chalcopyrite CdSnP2 [I-42d] / GGA-PBEsol / formation energy: -0.09 eV atom⁻¹; vs experiment: formation enthalpy -89.8 kJ/mol
AgCd2AlS4 [I-42m] / HSE / formation energy: -0.82 eV atom⁻¹
Heusler Cu2InSc [Fm-3m, no. 225] / r²SCAN / average volume per atom: 16.1 A^3/atom; vs experiment: volume 16.09 Å³/atom (diffraction)
cubic lithium nitride [Pm-3m, no. 221] / r²SCAN / calculated density: 1.004 g/cm3 / mean nearest-neighbour distance: 1.931 angstrom / lattice parameter a: 3.862 angstrom / ⟨dNN⟩ (Li site, 2-fold coordination): 1.931 angstrom; vs experiment: Li3N (phase not stated): density 1.27 g/cm³ (hexagonal)